DFT results

Q: What does PET-OMAD-S (machine-learned potential) give for Ge<sub>2</sub>Si in Cmcm, #63?
A: The VRH shear modulus G is 44.76 GPa and the E<sub>VRH</sub> is 111.2 GPa.

Q: What does PBEsol give for Ca<sub>3</sub>PbSe in Pm-3m, #221 (at 1 GPa) (remark: doubtful: differences from other cells or methods may come from unequal k-meshes, smearings or other settings)?
A: The compression modulus is 40 GPa.

Q: What does PBE give for HfO2 in P42/nmc (+4.5% shear strain between [001] and [100])?
A: The lowest zone-center optical phonon frequency (negative if imaginary) is 66.60 cm⁻¹.

Q: What does r2SCAN give for Ta<sub>2</sub>F in C2/m, #12?
A: The average DOS within approximately ±0.2 eV of the Fermi level is 0.555 states/eV per atom and the mean carrier speed at the Fermi energy is 5.328 10⁵ m/s.

Q: What does PET-OMat-S (machine-learned potential) give for Ti<sub>2</sub>GeSi<sub>3</sub> in P2/c, #13 (-1% biaxial strain in the (001) plane)?
A: The strain energy per atom is 2.453 meV atom⁻¹ and the average of the two in-plane principal stresses (tension taken as positive) is -2.744 GPa.

Q: What does MACE-MPA-0 (machine-learned potential) give for Na3SbO4 in I-43m?
A: The lowest zone-center optical phonon frequency (negative if imaginary) is -97.92 cm⁻¹.

Task: estimate the HSE06 result for Al2PAs in P-4m2.
Answer: calculated bandgap 1.9 eV

Measurements on WMoS4 (alloy, P63/mmc) find a smallest direct gap of 1.85 eV (photoluminescence).
Q: What does LDA give for WMoS<sub>4</sub> in Pmma, #51?
A: The calculated lowest direct band-gap energy E<sub>dir</sub> is 1.388 eV.

Q: What does HSE06@PBE give for a free-standing 2D crystal of GeS (+1.5% biaxial strain in its plane)?
A: The valence band maximum below the vacuum level is 5.6 eV.

Experiment gives AlPO4 (P3221) a formation enthalpy of -1734 kJ/mol, or -2.995 eV/atom (298.15 K, HF solution calorimetry of Juza et al.).
Task: estimate the SevenNet-0 (machine-learned potential) result for AlPO<sub>4</sub> in I-42m, #121 (remark: doubtful: it includes the strain energy of another functional's geometry).
Answer: ΔH<sub>f</sub> -2.3 eV/atom

Q: What does r2SCAN give for TaPtS<sub>4</sub> in P2/m, #10 (remark: doubtful: it includes the strain energy of another functional's geometry)?
A: The ΔH<sub>f</sub> is -0.7 eV/atom.

Q: What does PET-OMat-S (machine-learned potential) give for CuAu-ordered Ga2SbAs in P-4m2 (+1.6% biaxial strain in the (100) plane, other dimensions held) (remark: without LO-TO splitting)?
A: The top zone-centre optical mode is 223 cm⁻¹.

Q: What does LDA give for YPt<sub>2</sub>CdP in P4/nmm, #129?
A: The average DOS within approximately ±0.2 eV of the Fermi level is 0.438 states/eV per atom.

Experiment gives ZnO (P63mc) a highest zone-centre phonon of 551.7 cm⁻¹ (single crystal, 10 K, inelastic neutron scattering).
Q: What does BLYP give for ZnO in P42/mnm (remark: without LO-TO splitting)?
A: The top zone-centre optical mode is 572 cm⁻¹.

Task: estimate the PBEsol result for a free-standing 2D crystal of MoReSe<sub>4</sub> (on the lattice of MoReS4).
Answer: average DOS within approximately ±0.2 eV of the Fermi level 0.378 states/eV per atom

Task: estimate the r2SCAN result for Mn<sub>4</sub>NiO<sub>5</sub> in Amm2, #38.
Answer: highest spin moment of any atom 4.500 μB